formula & space group & case & measured & theory & remark & ionization energy [eV] \\
\hline
YSc3InN5 & I4mm & (110) surface, 6.9 Å film & - & r2SCAN & - & 3.60 \\
α-copper indium diselenide(110) & - & 8.3-Å-thick slab & CuInSe2 (I-42d): ionisation energy = 5.65 eV (single crystal, (011) face, photoelectron spectroscopy) & PBEsol & - & 5.08 \\
YAlN$_{2}$(11$\bar{2}$0) & P3m1, #156 & 5.2-Å-thick slab & - & PBE & - & 3.57 \\
gallium fluoride (GaF$_{3}$) & R$\bar{3}$c, #167 & (10$\bar{1}$0) surface plane, 7.2-Å-thick slab & - & PBEsol & - & 9.56 \\
indium(I) iodide (InI) & Cmcm, #63 & (001) surface plane, 9.3-Å-thick slab & - & HSE06@PBE & - & 5.62 \\
AsPS$_{3}$ & P2$_{1}$/c, #14 & 2D sheet, layer count 2 & - & HSE06@PBE & - & 6.28 \\
indium monotelluride (InTe) & P$\bar{6}$m2, #187 & 2D sheet, layer count 2 & - & HSE06+D3(BJ) & doubtful & 5.37 \\
Si2GeSn & R3m & (11-20) surface, 6.1 Å film, hydrogen-capped & - & HSE06 & - & 5.13 \\
ScSb$_{3}$SeTe$_{5}$ & - & 2D sheet & - & PBEsol & doubtful & 4.82 \\
SnBiSbTe$_{4}$ & R3m, #160 & 2D sheet, layer count 2 & - & rev-vdW-DF2 & doubtful & 5.04 \\
Mg3H2Cl4 & I4/mmm & (100) surface, 14.6 Å film & - & PBE+D3 & - & 7.61 \\
AlGaPBr & - & 2D sheet & - & HSEsol & - & 5.78 \\
In$_{2}$SeS & R3m, #160 & 2D sheet, 1 monolayer & - & HSE06 & doubtful & 6.75 \\
GaAl2Sb3 & Imm2 & (100) surface, 8.7 Å film & - & HSE06@PBE & - & 5.03 \\
SnSb$_{2}$Te$_{4}$ & R$\bar{3}$m, #166 & 2D sheet, 1 monolayer & - & vdW-DF2 & - & 5.15 \\
indium monosulfide (InS) & P6$_{3}$/mmc, #194 & 2D sheet, 1 monolayer & - & PBE+D3(BJ) & - & 6.41 \\